{"compound": "ThY2SiON4", "space_group": "Fmm2", "method": "r2SCAN", "formation energy [eV per atom]": -2.07}
{"compound": "NbHf2ScGe8", "space_group": "Imm2", "method": "r2SCAN", "formation energy [eV per atom]": -0.44}
{"compound": "Yb4Zr3TiO12", "space_group": "P-1", "method": "r2SCAN", "formation energy [eV per atom]": -3.55}
{"compound": "AlI3O9", "space_group": "P63", "method": "r2SCAN", "formation energy [eV per atom]": -0.86}
{"compound": "Sr5EuYAl(BO3)6", "space_group": "P1", "method": "r2SCAN", "formation energy [eV per atom]": -3.14}
{"compound": "RbTi2N3", "space_group": "Cmc21", "method": "r2SCANh", "formation energy [eV per atom]": -1.38}
{"compound": "B2 GaRh", "space_group": "Pm-3m", "measured": "formation enthalpy = -146.4 kJ/mol, or -0.7587 eV/atom (powder, high-temperature direct synthesis calorimetry)", "method": "r2SCAN", "formation energy [eV per atom]": -0.73}
{"compound": "CuLaSi", "space_group": "P63/mmc", "method": "r2SCAN", "formation energy [eV per atom]": -0.67}
{"compound": "Ti4Pb2O9F2", "space_group": "C2/m", "method": "r2SCAN", "formation energy [eV per atom]": -2.97}
{"compound": "Rb3BO3", "space_group": "R-3c", "method": "r2SCAN", "formation energy [eV per atom]": -2.01}
{"compound": "Ga4Zn2CdGe3N10", "space_group": "P21", "method": "HSE06", "formation energy [eV per atom]": -0.30}
{"compound": "Ni2GeSe", "space_group": "Pmma", "method": "r2SCAN+rVV10", "formation energy [eV per atom]": -0.22}
{"compound": "Rh7AsP3", "space_group": "I4/mmm", "method": "PBEsol", "formation energy [eV per atom]": -0.72}
{"compound": "Ga5Sc4La6BO24", "space_group": "I-4c2", "method": "HSE06", "formation energy [eV per atom]": -3.09}
{"compound": "SnAl6O11", "space_group": "C2/m", "method": "r2SCAN", "formation energy [eV per atom]": -2.97}
{"compound": "ReScMgN4", "space_group": "P4122", "method": "r2SCAN", "formation energy [eV per atom]": -0.93}
{"compound": "Zn3CuBa4Si19", "space_group": "R3c", "method": "r2SCAN", "formation energy [eV per atom]": -0.24}
{"compound": "CuIrPr2", "space_group": "P21/m", "method": "PBEsol", "formation energy [eV per atom]": -0.36}
{"compound": "PtIrMo2", "space_group": "Pmma", "method": "r2SCAN", "formation energy [eV per atom]": -0.36}
{"compound": "Hf3N4", "space_group": "Pnma", "method": "r2SCAN", "formation energy [eV per atom]": -1.87}
{"compound": "chalcopyrite AlAgSe2", "method": "r2SCAN", "formation energy [eV per atom]": -0.74}
{"compound": "NiScEr", "space_group": "Pm", "method": "r2SCAN", "formation energy [eV per atom]": -0.32}
{"compound": "CsCrGeSeS3", "space_group": "R-3", "method": "r2SCAN", "formation energy [eV per atom]": -0.93}
{"compound": "SnNb2B2", "space_group": "Pmmn", "method": "r2SCAN", "formation energy [eV per atom]": -0.54}